DFT results

- MoScO$_{4}$ (Pbcn, #60): r²SCAN+U bulk modulus B 184 GPa
- Ga$_{3}$RhHf$_{2}$ (P6$_{3}$/mmc, #194): r2SCAN bulk modulus B 144 GPa
- β-MgSO$_{4}$: r2SCAN bulk modulus B 77 GPa [experiment: MgSO4 (Cmcm): bulk modulus = 64.11 GPa (neutron powder diffraction to 6.4 GPa at room temperature)]
- Mg$_{3}$SbN (Pm-3m, #221): r2SCAN bulk modulus B 86 GPa
- Cu5ZnO8 (F-43m): r2SCAN bulk modulus B 187 GPa
- MgSr (Pm-3m, #221): r2SCAN bulk modulus B 20 GPa
- ZnIrScY (F-43m, #216): r2SCAN bulk modulus B 111 GPa
- In$_{5}$Ir$_{2}$La$_{4}$ (P2/m, #10): r2SCAN bulk modulus B 62 GPa